crystal  space group  theory  volume [Å³/atom]  measured
rock salt lanthanum monoantimonide  No. 225  PBE+D3  33.8  volume 34.35 Å³/atom (diffraction)
η-AuSn4  Ccce  vdW-DF3-opt2  25.7  AuSn4 (Aea2): volume 24.84 Å³/atom (diffraction)